First-principles data

According to r2SCAN, CoCuF₆ (Pnn2) has a net moment of 0.00 μB/atom.

At the r2SCAN0 level, SrCaHf2O6 (Imm2) shows a net moment of 0.00 μB/atom.

According to r2SCAN, NiLa₂N₂ (I4/mmm) has a net moment of 0.00 μB/atom.

At the r2SCAN level, Li₂Ga₂O₇B₂ (Ama2) shows a net moment of 0.00 μB/atom.

At the r2SCAN level, AuUSi (P-6m2) shows a net moment of 0.00 μB/atom.

At the PBE level, Ni₆SiAs₂ (P-62m) shows a net moment of 0.00 μB/atom.

At the r2SCAN+U level, TiNaF₄ (Fdd2) shows a net moment of 0.17 μB/atom.

At the r2SCAN+rVV10 level, Sn₂CsI₅ (P4/mmm) shows a net moment of 0.00 μB/atom.

At the PBE level, Cs2BaBr4 (I-42d) shows a net moment of 0.00 μB/atom.

At the r2SCAN level, GaNiPr₂O₆ (P-1) (remark: 4f moments left out) shows a net moment of 0.00 μB/atom.

According to PBE, RhSm (Pnma) (remark: 4f moments left out) has a net moment of 0.00 μB/atom.

According to r2SCAN, FeMn₃Lu₂ (Ama2) has a net moment of 0.00 μB/atom.

At the r2SCAN+U level, MnCdO₃ (R-3) shows a net moment of 0.60 μB/atom.

At the PBE level, NdRuSi3 (I4mm) (remark: 4f moments left out) shows a net moment of 0.00 μB/atom.

According to PBE, D019 SnFe₃ (P6₃/mmc) has a net moment of 1.73 μB/atom. As measured, it has a saturation moment per atom of 1.7 μB (single crystal, 2 K, SQUID magnetometry).

At the r2SCAN+U level, Na2CoTiO4 (P2/c) shows a net moment of 0.00 μB/atom.

According to PBE, WS₂ (C2/m) has a net moment of 0.00 μB/atom.

According to r2SCAN+U, CoAgF₃ (R-3) (remark: the magnetic order is undecided) has a net moment of 0.60 μB/atom.

At the r2SCAN level, NaB₂F₇ (C2) shows a net moment of 0.00 μB/atom.

According to r2SCAN, RuPaAs₂ (P4/nmm) has a net moment of 0.00 μB/atom.

According to HSE06, ZnCuKF₆ (F-43m) has a net moment of 0.00 μB/atom.

According to PBE, AuKTe (Pmc2₁) has a net moment of 0.00 μB/atom.

According to r2SCAN+rVV10, PdNaCs₂Cl₆ (P4/mmm) has a net moment of 0.00 μB/atom.

According to r2SCAN, CsBiSe₂O₈ (P-3) has a net moment of 0.00 μB/atom.

According to r2SCAN, Cu₂O₅S (Fddd) has a net moment of 0.00 μB/atom. In the lab, CuS0.5O2.5 (alloy, C2/m) shows a saturation moment per atom of 0.0575 μB (along b, 1.5 K, neutron diffraction).

According to r2SCAN+rVV10, ZnLaNS (P6₃mc) has a net moment of 0.00 μB/atom.

According to r2SCAN, Zr3Rh4Sn2 (P-62m) has a net moment of 0.00 μB/atom.

According to r2SCAN+rVV10, CaNaKCl₄ (Imma) has a net moment of 0.00 μB/atom.

At the r2SCAN+U level, VMnO₃F₃ (R3) shows a net moment of 0.38 μB/atom.

At the r2SCAN level, Zn₂Ba (P6/mmm) shows a net moment of 0.00 μB/atom.

At the PBE level, RhMnHf₂ (Fm-3m) shows a net moment of 0.00 μB/atom.

At the r2SCAN level, Au₂Mg₃Li (P4mm) shows a net moment of 0.00 μB/atom.